Computed values

O13 Ti8 in R-3 / r²SCAN+U / shear modulus of elasticity: 67 GPa / Young's modulus E: 176 GPa
Ga3 In1 S6 in Pc / r²SCAN+rVV10 / crystal density: 3.83 g/cc / energy above the convex hull of competing phases: 13 meV atom⁻¹ / atomization energy per atom: 3.82 eV per atom
As3 Ge1 Sc3 Zr1 in Pm-3m, start: HSE06 / G₀W₀@HSE06 with spin-orbit coupling / class margin from G₀W₀ quasiparticle energies: 0.14 eV
Bi1 Hg3 K5 Sn2 in Cmc2_1, (112) face / r²SCAN+rVV10 (remark: perhaps lowered by a distortion) / γ_surf: 0.3 J/m^2
pseudowollastonite-type BaGeO3 in C2/c / r2SCAN / atomic volume: 18 Å3/atom
MnF3 (manganese(III) fluoride) in Pm-3m / r²SCAN+U / atomic volume: 14 Å3/atom; vs experiment: MnF3 (C2/c): volume 12.55 Å³/atom (diffraction)
Ir1 Ru1 Sn6 in P4/n / PBEsol / net spin moment: 0.0 μB per atom
F6 N1 O6 P1 Zr2 in I4_1md, start: HSE06 / GW (G₀W₀@HSE06) / theoretical bandgap energy: 8.1 eV
Nb1 S8 Sc4 in R-3m, (01-15) face / r2SCAN / γ_surf: 0.4 J/m^2
O6 Pb1 Sr1 Tc2 in R32 / r2SCAN / atomic volume: 12 Å3/atom
Cd2Sn3S4 in R-3m / r2SCAN / crystal density: 5.10 g/cc / energy above the convex hull of competing phases: 418 meV atom⁻¹ / atomization energy per atom: 2.80 eV per atom / total DOS at the Fermi energy: 0.34 per eV per atom
Co3 In3 P4 in Cmc2_1 / r²SCAN+rVV10 / formation energy from the elements: -0.2 eV per atom